Measurements on YPd3 (Pm-3m) find a volume of 16.74 Å³/atom (diffraction). r2SCAN+rVV10 gives L12 YPd3 an average volume per atom of 16.9 A^3/atom. When Ba3Zr2S7 (P42/mnm) is measured, the volume is 26.32 Å³/atom (153 K, diffraction). vdW-DF-cx predicts that Ruddlesden-Popper Ba3Zr2S7 [P42/mnm] has an average volume per atom of 26.1 A^3/atom. Experiment gives Mn2SiO4 (Pnma) a volume of 11.62 Å³/atom (diffraction). r2SCAN0 predicts that α-manganese(II) orthosilicate has an average volume per atom of 11.4 A^3/atom. Experimentally, Li2MoO4 (R-3) has a volume of 13.49 Å³/atom (150 K, diffraction). r2SCAN predicts that phenakite-type dilithium molybdate has an average volume per atom of 13.5 A^3/atom. In the lab, CoPt3 (Pm-3m) shows a volume of 14.06 Å³/atom (diffraction). r2SCAN gives L12 CoPt3 an average volume per atom of 14.5 A^3/atom. As measured, Ba3Ho2P4S16 (Pbcn) has a volume of 24.58 Å³/atom (293 K, diffraction). LAK gives Ba3Ho2P4S16 [Pbcn] an average volume per atom of 25.8 A^3/atom. When Cu2ZnSiS4 (Pmn21) is measured, the volume is 18.26 Å³/atom (296 K, diffraction). PBE gives Cu2ZnSiS4 [Pmn21] an average volume per atom of 18.4 A^3/atom. Experimentally, O21 Se6 Sr4 V2 (Fdd2) has a volume of 14.90 Å³/atom (296 K, diffraction). PBE0 gives orthorhombic O21 Se6 Sr4 V2 [Fdd2] an average volume per atom of 15.5 A^3/atom. Experiment gives TiPtSn (F-43m) a volume of 19.48 Å³/atom (diffraction). PBEsol gives half-Heusler TiPtSn [F-43m] an average volume per atom of 19.4 A^3/atom. rev-vdW-DF2 gives hexagonal As1 Cl1 Hg3 S4 [P63mc] an average volume per atom of 24.5 A^3/atom. Experimentally, InBr3 (C2/m) has a volume of 30.33 Å³/atom (diffraction). MACE-MPA-0 (a learned potential that was trained on PBE), at its own relaxed structure and not DFT's gives monoclinic indium tribromide [C2/m] an average volume per atom of 37.8 A^3/atom. r2SCANh gives cubic Laves phase lanthanum dialuminide an average volume per atom of 22.4 A^3/atom. When Li1 Mg1 O4 V1 (Cmcm) is measured, the volume is 10.80 Å³/atom (293 K, diffraction). PBE gives orthorhombic Li1 Mg1 O4 V1 [Cmcm] an average volume per atom of 11.1 A^3/atom. When Al20 La1 Ti2 (Fd-3m) is measured, the volume is 17.52 Å³/atom (298 K, diffraction). B3LYP gives cubic Al20 La1 Ti2 [Fd-3m] an average volume per atom of 17.8 A^3/atom. As measured, SrTa2O6 (Pnma) has a volume of 13.12 Å³/atom (diffraction). revTPSS gives α-strontium metatantalate an average volume per atom of 13.3 A^3/atom. When Pr2O3 (P321) is measured, the volume is 15.40 Å³/atom (diffraction). r2SCAN0 predicts that A-type praseodymium sesquioxide [P-3m1] has an average volume per atom of 15.8 A^3/atom. HSE06+D3 predicts that hexagonal titanium aluminium carbide 312 [P63/mmc] has an average volume per atom of 12.0 A^3/atom. As measured, Na2In2SiS6 (Cc) has a volume of 24.43 Å³/atom (293 K, diffraction). MS2 gives Na2In2SiS6 [Cc] an average volume per atom of 25.2 A^3/atom. BEEF-vdW gives monoclinic Fe4Al13 an average volume per atom of 14.3 A^3/atom. When HgCl (I4/mmm) is measured, the volume is 27.35 Å³/atom (diffraction). vdW-DF3-opt2 gives calomel (dimercury dichloride) an average volume per atom of 27.4 A^3/atom. When TlInTe2 (I4/mcm) is measured, the volume is 32.28 Å³/atom (diffraction). rev-vdW-DF2 gives tetragonal thallium indium telluride an average volume per atom of 32.9 A^3/atom. r2SCAN+rVV10 gives C15 CePt2 an average volume per atom of 19.2 A^3/atom. Experimentally, ZnO (P63mc) has a volume of 11.90 Å³/atom (298 K, diffraction). optB86b-vdW gives wurtzite zinc(II) oxide [P63mc] an average volume per atom of 12.0 A^3/atom. When Ge (Fd-3m) is measured, the volume is 22.64 Å³/atom (298 K, diffraction). LDA predicts that diamond-cubic germanium [Fd-3m] has an average volume per atom of 22.2 A^3/atom.